- L10 FePd (P4/mmm), spins up-up-down: SCAN+rVV10 total magnetic moment per atom 0.6 Bohr magnetons per atom [experiment: Fe0.5Pd0.5 (alloy, Fm-3m): saturation moment per atom = 1.604 μB]
- Ti4CoPd (P4/mmm): SOGGA total magnetic moment per atom 0.1 Bohr magnetons per atom
- AlVF5 (Immm): LAK total magnetic moment per atom 0.4 Bohr magnetons per atom
- ZnIr2Mn (Fm-3m): r²SCAN (remark: not the ground state) total magnetic moment per atom 0.8 Bohr magnetons per atom
- MoV2Se2Te4 (P3m1), with the lattice vectors of Nb2MoSe2Te4: vdW-DF-C09 total magnetic moment per atom 0.2 Bohr magnetons per atom
- CrBaS2 (P4/nmm), parallel spins: WC total magnetic moment per atom 1.0 Bohr magnetons per atom
- CuAg3Co3Ir (P-4m2): OFR2 total magnetic moment per atom 0.8 Bohr magnetons per atom
- manganese(II) sulfide (P42/mnm): r2SCANh total magnetic moment per atom 0.0 Bohr magnetons per atom